Simulation summary

Formula; Space group; System; Method; Remark; Result; experiment
tetragonal BiOCl; P4/nmm; -; LAK; -; V/N 19.8 Å³ per atom; volume 18.49 Å³/atom (293 K, diffraction)
tetragonal TlInTe2; I4/mcm; -; r2SCAN+rVV10; -; V/N 32.8 Å³ per atom; volume 32.38 Å³/atom (diffraction)
β-HfB2O5; -; -; SCAN; -; calculated band gap Eg 4.84 eV; -
CuAl2-type diiron boride; -; -; rVV10; -; magnetization M 1.17 μ_B/atom; saturation moment per atom 1.28 μB (Al2Cu type, bulk magnetic measurements)
Magnéli phase W10O29; -; -; RPBE; -; "lattice parameter along the a axis 12.345 Å; unit-cell parameter b 3.816 Å; cell length c 24.070 Å; angle β between lattice vectors a and c 94.76 °"; a = 12.08, b = 3.782, c = 23.62 Å (polycrystal, powder X-ray diffraction, on the paper's own axes)
rock-salt magnesium sulfide; -; -; RPBE; of the electrons alone, at long wavelengths; "index of refraction 2.30; double refraction 0.000"; refractive index 2.271 (B1, at 589 nm)
rock-salt PbSe; Fm-3m; -; PBE; -; lattice parameter along the a axis 6.217 Å; a = 6.14 Å (cubic)
cubic EuF2 (europium(II) fluoride); Fm-3m; -; AM05; -; compression modulus 70 GPa; bulk modulus 64.4 GPa (fluorite, single crystal, 300 K, adiabatic, from single-crystal constants, ultrasonic pulse)
ordered chalcopyrite zinc tin phosphide; -; -; B3LYP; -; "aggregate shear modulus 42.0 GPa; tensile modulus (isotropic) 103 GPa; aggregate Poisson's ratio 0.230; elastic constant C11 102 GPa; elastic constant C12 43.8 GPa; elastic constant C13 44.4 GPa"; -
h-lutetium manganite; P63cm; -; rVV10; -; compression modulus 164 GPa; -
tetragonal potassium superoxide; -; -; SCAN; -; "lattice parameter along the a axis 3.842 Å; cell length c 6.596 Å"; a = 5.72 Å (C11a type, tetragonal, face-centred tetragonal cell setting)
La2ZrS5; Pnma; on the r2SCAN structure; DD-RSH-CAM with spin-orbit coupling; -; calculated band gap Eg 1.94 eV; -